Simulation summary

Si-doped Cu(100) with 0.25 ML Si substituted in the surface layer | RPBE (remark: the added element's arrangement is assumed) | E_vac − E_F 4.36 eV
dinickel silicide (Ni2Si) in #62, (101) slab, outer planes as cut: Ni/Si/Ni/Ni at depths of 0.0/0.3/0.5/0.6 Å, axes: 5.0 × 3.7 × 7.0 Å | optB88-vdW//rev-vdW-DF2 (remark: not checked against measurements) | E_vac − E_F 5.10 eV; vs measured: Ni2Si (Pnma): work function 4.94 eV
elemental rhodium (Rh) in #225, (11 -1 1)-oriented surface, miscut from (100), without reconstruction | DFT-PBEsol (remark: not checked against measurements) | E_vac − E_F 5.11 eV
Ru-doped W(110) with 0.25 ML Ru substituted in the surface layer | DFT-PBEsol (remark: the added element's arrangement is assumed) | E_vac − E_F 4.85 eV
titanium trialuminide (Al3Ti) in #139, (211) slab, outer planes as cut: Al/Al/Al/Ti at depths of 0.0/0.4/0.8/1.3 Å, axes: 3.8 × 3.8 × 8.6 Å | r²SCAN+rVV10//rev-vdW-DF2 (remark: not checked against measurements) | E_vac − E_F 4.33 eV
hafnium monosilicide (HfSi) in #62, (101) slab, outer planes as cut: Hf/Hf/HfSi/Si at depths of 0.0/0.4/1.5/1.9 Å, axes: 6.9 × 3.8 × 5.2 Å | rev-vdW-DF2 (remark: not checked against measurements) | E_vac − E_F 3.95 eV
cobalt disilicide (CoSi2), (113) slab, unreconstructed fluorite lattice, miscut from (111), terraces capped by a whole Si-Co-Si triple layer, energetically preferred edge in PBEsol with chemical potentials halfway between their limits, 5-coordinate Si as the most undercoordinated atom, 1 additional Si atom per repeat compared with the bulk and terraces | RPBE on rescaled PBEsol geometries (remark: not checked against measurements) | E_vac − E_F 4.63 eV
iridium (Ir) in #225, (221) slab, miscut from (111), without reconstruction | LDA on rescaled PBEsol geometries (remark: not checked against measurements) | E_vac − E_F 5.52 eV; vs measured: Ir (fcc, Fm-3m): work function 5.3 eV (polycrystal)
elemental ruthenium (Ru) in #194, (10-12) slab, vicinal, unreconstructed, terrace plane: (10-11), terrace termination: short d_12, edge termination: 2nd lowest PBEsol energy, min. CN: 7 (Ru) | r²SCAN+rVV10 on rescaled PBEsol geometries (remark: not checked against measurements; run without spin, though a magnetic state lies lower) | E_vac − E_F 4.58 eV; vs measured: Ru (hcp, P63/mmc): work function 4.52 eV (photoelectric)
TiSi2 in Fddd, (011) surface, outer planes as cut: Ti2/Si2/Si2/Ti2 at depths of 0.0/1.0/2.0/3.0 Å, axes: 4.8 × 8.3 × 8.5 Å | rev-vdW-DF2 (remark: not checked against measurements) | E_vac − E_F 3.23 eV; vs measured: TiSi2 (Fddd): work function 3.95 eV
molybdenum (Mo) in #229, (320) slab, miscut from (110), without reconstruction | DFT-PBEsol (remark: not checked against measurements) | E_vac − E_F 4.39 eV; vs measured: Mo (bcc, Im-3m): work function 4.6 eV
elemental tantalum (Ta) in #229, (3 2 -1)-oriented surface, miscut from (110), without reconstruction | LDA on rescaled PBEsol geometries (remark: not checked against measurements) | E_vac − E_F 4.41 eV
nickel monosilicide (NiSi) in #62, (010) slab, MnP-type structure, axes b < a < c, 16.7 Å slab, relaxed in the 1×1 cell, cut between atomic planes 1.67 Å apart, with Ni and Si outermost on both sides | DFT-r2SCAN | E_vac − E_F 4.87 eV; vs measured: NiSi (Pnma): work function 4.82 eV
tungsten silicide (WSi2) in #139, (211) slab, outer planes as cut: W/Si/Si/W at depths of 0.0/0.5/0.9/1.4 Å, axes: 3.2 × 3.2 × 7.9 Å | optB88-vdW//rev-vdW-DF2 (remark: not checked against measurements) | E_vac − E_F 4.11 eV; vs measured: WSi2 (I4/mmm): work function 4.62 eV
titanium monosilicide (TiSi) in #62, (111) slab, outer planes as cut: Si/Ti/Si/Ti at depths of 0.0/0.6/0.8/1.0 Å, axes: 6.5 × 3.6 × 5.0 Å | r²SCAN+rVV10//rev-vdW-DF2 (remark: not checked against measurements) | E_vac − E_F 4.50 eV
platinum monosilicide (PtSi) in #62, (201) slab, outer planes as cut: Pt/Si/Pt/Si at depths of 0.0/0.1/0.3/0.6 Å, axes: 5.7 × 3.6 × 6.0 Å | RPBE//rev-vdW-DF2 (remark: not checked against measurements) | E_vac − E_F 4.94 eV; vs measured: PtSi (Pnma): work function 4.97 eV
IrSi in Pnma, (111) surface, outer planes as cut: Ir/Ir/Si/Ir at depths of 0.0/0.2/1.1/1.3 Å, axes: 5.6 × 3.3 × 6.3 Å | optB88-vdW//rev-vdW-DF2 (remark: not checked against measurements) | E_vac − E_F 5.15 eV; vs measured: IrSi (Pnma): work function 5.08 eV (photoemission in UHV)
Rh2 Si1 (100) surface in #62, outer planes as cut: Rh/Rh/Rh/Si at depths of 0.0/0.3/1.0/1.3 Å, axes: 5.5 × 3.9 × 7.4 Å | rev-vdW-DF2 (remark: not checked against measurements) | E_vac − E_F 4.59 eV
clean Pd(111) surface | RPBE on r²SCAN+rVV10 geometries | E_vac − E_F 5.08 eV
ZrSi2 in Cmcm, (021) surface, outer planes as cut: Zr/Si/Si/Si at depths of 0.0/0.7/1.0/2.0 Å, axes: 3.7 × 14.8 × 3.7 Å | rev-vdW-DF2 (remark: not checked against measurements) | E_vac − E_F 3.64 eV; vs measured: ZrSi2 (Cmcm): work function 3.95 eV
moly disilicide (MoSi2) in #139, (110) slab, axes: 3.2 × 3.2 × 7.9 Å | RPBE//rev-vdW-DF2 (remark: not checked against measurements) | E_vac − E_F 4.05 eV; vs measured: MoSi2 (I4/mmm): work function 4.73 eV
pentamolybdenum trisilicide (Mo5Si3) in #140, (110) slab, outer planes as cut: Si2/Mo2/Si/Mo2 at depths of 0.0/1.0/1.1/2.1 Å, axes: 9.7 × 9.7 × 4.9 Å | RPBE//rev-vdW-DF2 (remark: not checked against measurements) | E_vac − E_F 4.68 eV
cobalt metal (Co) in #194, decohesion at a (0001) layer of selenium atoms substituting for cobalt, Se at the cleaved surface after relaxation, Se areal density 4.78 nm⁻², i.e. 1 per 4 in-plane primitive cells, uncharged cell, interlayer spacing 1.98 Å at the cut | DFT-PBEsol | E_vac − E_F (of the face with Se) 4.78 eV
dipalladium silicide (Pd2Si) in #189, (10-11) slab, outer planes as cut: Pd/Pd/Pd/Pd at depths of 0.0/0.3/0.6/1.1 Å | RPBE//rev-vdW-DF2 (remark: not checked against measurements) | E_vac − E_F 4.39 eV; vs measured: Pd2Si (P-62m): work function 5.1 eV (approximate mid-value of reported values)